How well do first-principles methods describe 1T-VS2?

Lattice constant c: calculated: rVV10 5.817 Å; r2SCAN+rVV10 5.749 Å; r2SCAN+D3(BJ) 5.704 Å | measured: 5.755 Å (octahedral coordination)
Lattice constant a: calculated: rVV10 3.244 Å; r2SCAN+D3(BJ) 3.246 Å; r2SCAN+rVV10 3.256 Å | measured: 3.29 Å (octahedral, metal-rich sample); 3.22 Å
Highest zone-center phonon (calculated without LO-TO splitting): calculated: HSE06+D3(BJ) 442.9 cm⁻¹; DFT (LDA) 448.1 cm⁻¹; rVV10 397.3 cm⁻¹; r2SCAN+D3(BJ) 397.2 cm⁻¹ | measured: 390 cm⁻¹ (powder, 5 K, far-infrared absorption in a CsI pellet)